DFT results

| Compound | Symmetry | Case | Theory | Remark | Result | experiment |
|---|---|---|---|---|---|---|
| Hf₂Ti₂N₄SO | Amm2 | - | PBEsol | - | computed bandgap energy 0.46 eV | - |
| chalcopyrite cadmium tin arsenide | I-42d | (110) plane strained biaxially by +1.6%, remaining dimensions unchanged | LDA | - | ΔE vs. the undeformed cell 5.769 meV per atom; average in-plane stress (σxx + σyy)/2 (tensile > 0) 2.051 GPa | - |
| cubic hafnium(IV) nitride | I-43d | uniaxial [110] strain of +1.5% | rMGGAC | - | computed Eg^dir 1.514 eV | unstrained Hf3N4 (I-43d): band gap 2.05 eV (soft X-ray absorption and emission spectroscopy) |
| HfAuIn | F-43m | +1% biaxial strain in the (001) plane | PBEsol | - | mean atomic volume 22.0 Å^3/atom | - |
| YNiGe | P4/nmm | - | MACE-MPA-0 (machine-learned potential) | - | mean atomic volume 18.6 Å^3/atom | - |
| SnTaS₃Se | P3m1 | - | r2SCAN+rVV10 | without LO-TO splitting | highest Γ-point phonon frequency 359 cm-1 | - |
| ScTiSi | P4/nmm | - | r2SCAN+SOC | - | D(E) averaged from about 0.4 eV below to about 0.4 eV above EF 0.805 states/eV per atom | - |
| Ta4Zr2C3 | P31m | - | r2SCAN+SOC | - | mean atomic volume 14.8 Å^3/atom | - |